r2SCAN gives B2FeRu2Sc (P-6m2, no. 187) a shear modulus G of 69 GPa and a tensile modulus of 181 GPa. r2SCAN predicts that B2GaInO6 (R-3, no. 148) has a K_0 of 194 GPa. r²SCAN+rVV10 gives Be2MgTe5Zn2 (Pna2_1, no. 33) a calculated density of 5.06 g/cm3, an energy relative to competing phases of 24 meV per atom and an energy of cohesion of 3.13 eV per atom. r²SCAN+rVV10 predicts that HfO2 (P2_1/m, no. 11) has a calculated density of 10.17 g/cm3 and an energy of cohesion of 7.96 eV per atom. As measured, HfO2 (monoclinic, P21/c) has a cohesive energy of 7.6959 eV per atom (0 K). As measured, HfO2 (phase not stated) has a density of 10.2 g/cm³. r²SCAN+rVV10 gives FeLiSSe (Pna2_1, no. 33) an E_f of -0.85 eV per atom. r²SCAN+rVV10 predicts that Ni2ZnAs2 (P-1) has an atomic volume of 14.3 Å3/atom. r²SCAN+U gives O2RbV (Ima2, no. 46) a largest atomic magnetic moment of 1.41 Bohr magnetons, a spontaneous magnetization of 0.00 T and an energy of the lowest non-ferromagnetic order relative to the ferromagnetic state of -1 meV per magnetic atom. r²SCAN+rVV10 predicts that HgMn4Te4 (I4/mmm, no. 139) has a calculated density of 5.92 g/cm3, an energy relative to competing phases of 29 meV per atom and an energy of cohesion of 3.21 eV per atom. r2SCAN predicts that B (R-3m, no. 166) has an atomic volume of 7.3 Å3/atom. As measured, B (P42/nnm) has a volume of 8.12 Å³/atom (297 K, diffraction). r²SCAN+rVV10 gives ZnIn2Te4 (I-42m) an E_f of -0.47 eV per atom. r²SCAN+rVV10 predicts that wurtzite MgS has a calculated electronic band gap of 4.12 eV. r²SCAN+U gives Cr2F5KO (P4/mmm, no. 123) an atomic volume of 12.9 Å3/atom. r²SCAN+rVV10 predicts that Sb2Sn2Te5 (C2/m, no. 12) has a shear modulus G of 21 GPa and a tensile modulus of 54 GPa. r2SCAN predicts that GaPt3Ru3 (R-3m, no. 166) (spin polarisation off) has a calculated density of 15.85 g/cm3, an energy of cohesion of 5.73 eV per atom and a density of states at the Fermi level of 0.839 per eV per atom. r²SCAN+U predicts that NiMnPtO5 (Cc) (remark: the magnetic order is undecided) has a net magnetization of 0.00 μ_B/atom. r2SCAN predicts that Nb5Fe3 (C2/m) has an atomic volume of 15.9 Å3/atom.